Calculated properties

ZrPtSe₃Te (Cm), P = 1.5 GPa / r2SCAN+rVV10 / volume: 24.4 Å³/atom
TaSn₄S₆Se₄ (P3m1) / rVV10 / volume: 24.2 Å³/atom
Cu₂HgPbSe₂Te₂ (C2), uniaxial strain ε = -2% along [001] / PET-MAD-S 1.6 (machine-learned potential) / volume: 28.2 Å³/atom
Mo₅Ni₂ (C2/m), P = 9 GPa / PBEsol / volume: 13.6 Å³/atom
MgZn₂S₃ (P3̄m1) / PBEsol / volume: 16.3 Å³/atom
cubic strontium titanium oxide, +2.4% equibiaxial strain in (111) / optB88-vdW / volume: 12.6 Å³/atom; vs expt.: unstrained SrTiO3 (Pm-3m): volume 11.85 Å³/atom (diffraction)
PbSi₅Ge₆ (P3m1), P = 0.5 GPa / r²SCAN / volume: 22.6 Å³/atom
AgCuBi (I4/mmm) / MS-PBEl / volume: 19.9 Å³/atom
UReB₃ (P6₃/mmc), uniaxial strain ε = +2.4% along [112̄0] / optB86b-vdW / volume: 11.5 Å³/atom; vs expt.: unstrained UReB3 (P63/mmc): volume 11.40 Å³/atom (diffraction)
Bi₂TeO₆ (Aea2), +1.5% equibiaxial strain in (001) / r²SCAN / volume: 13.8 Å³/atom
CoNi2Pd (P4/mmm), +2% biaxial strain in the (001) plane / MACE-MPA-0 (machine-learned potential) / volume: 12.4 Å³/atom
Sb₃S₄ (R3̄m) / LDA / volume: 23.2 Å³/atom